With r²SCAN, we obtain for Cs$_2$NaCuF$_6$ (No. 225) a largest spin magnetic moment in an atom-centered sphere of 1.21 μ_B. Calculations on AgPb(CO$_3$)$_2$ (No. 15) with r²SCAN yield a largest spin magnetic moment in an atom-centered sphere of 0.36 μ_B. With r²SCAN, we obtain for iron rhodium (No. 166) a largest spin magnetic moment in an atom-centered sphere of 3.14 μ_B. Experiment gives FeRh (ordered, Pm-3m) an ordered moment of 3.1 μB (for Fe, ferromagnetic phase, approximate). Calculations on LiNbO3-type FeScO3 (R3c) with r2SCAN+U yield a largest spin magnetic moment in an atom-centered sphere of 3.91 μ_B, an average spin splitting in the highest 1 eV of occupied states of 0.028 eV, an avg. spin splitting (CBM to CBM + 1 eV) of 0.014 eV and an energy of the lowest competing magnetic order relative to the lowest altermagnetic order of 53 meV per magnetic atom. As measured, it has an ordered moment of 3.71 μB (for Fe, roughly, at 5 K).